Computed values

Compound, Symmetry, Case, measured, Theory, Remark, Calculated band-gap energy [eV]
wurtzite CdTe, P63mc, +2.4% shear strain between [11-20] and [1-100], "CdTe (P63mc): band gap = 1.47 eV (film, UV-Vis absorption)", hybrid DFT (HSE06), -, 1.49
Y7LuC3N, R3m, at 1.5 GPa, -, DFT (r2SCAN), -, 0.00
Pd5Pt2Fe2Mn, "P4mm, no. 99", (001)-plane biaxial strain: -1.6%, -, DFT-LDA, -, 0.00
CuRuCa2O6, "R3, no. 146", in the Ca2RuAgO6 lattice, -, hybrid DFT (HSE06), doubtful, 0.88
Mo2ZrO8, "C2/m, no. 12", -, -, rev-vdW-DF2, -, 2.92
TiWS3Se, P3m1, -, -, sX-LDA, -, 0.00
CrAgF5, "Immm, no. 71", "collinear AFM, moments changing sign from one (001) plane to the next", -, DFT (PBEsol), -, 0.00
NaHS, Pmc21, -, -, DD-r²SCANH, -, 6.03
IrHfLiSi, "F-43m, no. 216", -, -, hybrid DFT (HSE06), -, 2.47
GaAlS3, Cmc21, -, -, HSE06+D3(BJ), -, 3.51
2H-BaNiO3, P63/mmc, "+2% biaxial strain in the (0001) plane, other dimensions held", -, M06-SX, -, 3.80
Sr2IrInO6, C2/m, +0.75% biaxial strain in the (001) plane, -, DFT (PBEsol), -, 0.00